Simulation summary

Q: What does r2SCAN give for B2 InPd?
A: The volume is 18 Å^3/atom.

Task: estimate the r2SCAN result for triclinic Ru3As7P5 in P1, no. 1 (+3% [010] uniaxial strain, lateral dimensions fixed).
Answer: mean distance to the closest neighbouring atom 2.327 Å, min. P–1NN distance 2.301 Å and longest center-to-vertex distance in the P coordination polyhedron 2.459 Å

Q: What does r2SCAN give for rhombohedral Sn2Ge2STe3 in R3m, no. 160?
A: The volume is 29 Å^3/atom.

Task: estimate the HSE03 result for HfZrZnIn in P4mm (on the lattice of HfTiZnIn).
Answer: calculated electronic band gap 0.0 eV

In the lab, unstrained MoNiO4 (P2/c) shows a highest zone-centre phonon of 852 cm⁻¹ (polycrystal, 295 K, Raman spectroscopy).
Q: What does r2SCAN give for wolframite-type MoNiO4 (-1% isotropic strain within the (001) plane) (remark: not the ground state; without LO-TO splitting)?
A: The highest phonon wavenumber at q = 0 (without LO–TO splitting) is 846 cm⁻¹.

Task: estimate the rVV10 result for triclinic Bi3In4SbS4 in P1, no. 1 (remark: doubtful).
Answer: hole effective mass m_h* harmonically averaged over directions 0.242 m0

Q: What does r²SCAN+rVV10 give for Mo2STe3 in P-3m1 (-3% biaxial strain in the (0001) plane)?
A: The lattice strain perpendicular to the (0001) planes is 1.545 %.

Task: estimate the PET-OMAD-S (machine-learned potential) result for rhombohedral AlScIn2As4 in R3m, no. 160.
Answer: wavenumber of the lowest-lying optical phonon at the Brillouin zone centre (negative if imaginary) 25.56 cm⁻¹

Task: estimate the HSE06+D3(BJ) result for monoclinic Ga2Se3S2 in Cm, no. 8.
Answer: E_form -0.4 eV per atom

Task: estimate the PBEsol result for monoclinic Pd4PtNb in P2/m, no. 10.
Answer: density of states N(E) averaged over approximately E_F ± 0.4 eV 0.705 states/eV per atom

When unstrained ScVO4 (I41/amd) is measured, the optical gap is 3.49 eV (77 K, lowest band of the luminescence excitation spectrum).
Task: estimate the HSE06 result for scheelite-type ScVO4 in I41/a (+1.5% biaxial strain in the (001) plane, other dimensions held).
Answer: calculated electronic band gap 3.9 eV

When BaLa0.5Nb0.5O3 (alloy) is measured, the static permittivity is 45 (ceramic, microwave frequency).
Task: estimate the PBEsol result for rhombohedral NbLaBa2O6 in R-3, no. 148.
Answer: static ε_r 72

Task: estimate the PET-OMat-S (machine-learned potential) result for tetragonal CoTi4P in I422, no. 97.
Answer: C44 58.53 GPa, Poisson's ratio ν_H in the Hill approximation 0.347, polycrystalline P-wave velocity 6.099 km/s, polycrystalline shear wave velocity 2.949 km/s and elastic Debye temperature θ_D 403.2 K

Q: What does r2SCAN give for half-Heusler PdMgSb in F-43m, no. 216?
A: The volume is 21 Å^3/atom.

Q: What does MACE-MPA-0 (machine-learned potential) give for tetragonal Al3ZnLa in I-4m2, no. 119?
A: The E_form is -0.4 eV per atom.

Q: What does HSE06 give for cubic Zn3Al in Pm-3m, no. 221 (at the lattice parameters of AlPd3) (remark: without LO-TO splitting)?
A: The highest phonon wavenumber at q = 0 (without LO–TO splitting) is 259 cm⁻¹.

Measurements on unstrained AlP (zincblende, F-43m) find a band gap of 2.43 eV (300 K, indirect).
Task: estimate the r²SCAN0 result for zinc-blende AlP (+1.5% isotropic strain within the (111) plane).
Answer: calculated electronic band gap 3.1 eV

Q: What does LDA give for monoclinic Cd2Pb4S3Se3 in C2/m, no. 12 (+2.25% [010] uniaxial strain)?
A: The strain energy per atom is 2.753 meV per atom and the uniaxial tensile stress (negative in compression) is 1.620 GPa.

Task: estimate the GFN1-xTB (tight binding) result for trigonal Sn3Ge4C in P3m1, no. 156 (P = 6 GPa).
Answer: volume 22 Å^3/atom

Task: estimate the PET-OMat-S (machine-learned potential) result for tetragonal Ni2CdSi2 in I4/mmm, no. 139.
Answer: E_form -0.2 eV per atom

Task: estimate the PET-OMat-S (machine-learned potential) result for tetragonal NiCo2YB in P4/mmm, no. 123 (remark: without LO-TO splitting).
Answer: highest phonon wavenumber at q = 0 (without LO–TO splitting) 590 cm⁻¹

Q: What does r2SCAN give for CdHg3Te3Se in Cm?
A: The calculated electronic band gap is 0.0 eV.

Q: What does PBEsol give for Mn5Hg3S8 in P3m1 (remark: not the ground state)?
A: The density of states N(E) averaged over approximately E_F ± 0.4 eV is 0.265 states/eV per atom, the spin polarisation near the Fermi level is -58.46 % and the largest single-site spin moment (m_max) is 4.300 μB.

Task: estimate the PBEsol result for TiMo2Si2C5 in P3m1 (remark: without LO-TO splitting).
Answer: highest phonon wavenumber at q = 0 (without LO–TO splitting) 781 cm⁻¹

Task: estimate the LDA+U result for rhombohedral HfFeF6 in R-3m, no. 166 (remark: doubtful: the run may have ended in a false, metastable or unconverged electronic or spin state).
Answer: density of states N(E) averaged over approximately E_F ± 0.2 eV 0.866 states/eV per atom and spin polarisation near the Fermi level -100 %

Q: What does SevenNet-l3i5 (machine-learned potential) give for SrOs2O6 in P-31m (+1% biaxial strain in the (0001) plane)?
A: The strain energy per atom is 2.168 meV per atom and the average in-plane stress (tensile positive) is 2.467 GPa.

Task: estimate the optB88-vdW result for trigonal Ni9CoMn2 in P-3m1, no. 164 (remark: doubtful: it includes the strain energy of another functional's geometry).
Answer: E_form -0.1 eV per atom

Q: What does MACE-MPA-0 (machine-learned potential) give for rhombohedral Sn2Ge2SSe3 in R3m, no. 160 (+1.5% [11-20] uniaxial strain) (remark: doubtful: it relaxed to a cell whose proportions differ from the given one's by over 8%)?
A: The wavenumber of the lowest-lying optical phonon at the Brillouin zone centre (negative if imaginary) is 33.92 cm⁻¹.

Q: What does DSH give for monoclinic Rb3CsBr8 in Cm, no. 8?
A: The calculated electronic band gap is 3.6 eV.

Q: What does r²SCAN+rVV10 give for α-TeO2 in P41212, no. 92 (+1.2% [100] uniaxial strain)?
A: The strain energy per atom is -0.052 meV per atom and the uniaxial tensile stress (negative in compression) is -0.090 GPa.

Task: estimate the r2SCAN result for ScZrV2P2 in I4mm.
Answer: E_form -1.2 eV per atom

Task: estimate the LDA result for rhombohedral LaInTe2 in R3m, no. 160.
Answer: calculated electronic band gap 0.6 eV